| formula | space group | case | theory | remark | volume [Å³/atom] | experimental value |
|---|---|---|---|---|---|---|
| rhombohedral Hg3Cd2S5 | #166 | - | PET-OMat-S (machine-learned potential) | - | 21.4 | - |
| TeAsI | P21/m | - | sX-LDA | - | 31.0 | - |
| hexagonal BaFe4O7 | #176 | +1.5% uniaxial deformation along [1-100] | DFT-PBEsol | not the ground state; doubtful | 12.2 | unstrained BaFe4O7 (P63/m): volume 13.27 Å³/atom (diffraction) |
| monoclinic In4CuO7 | #12 | P = 16 GPa | HSE12s | - | 10.8 | - |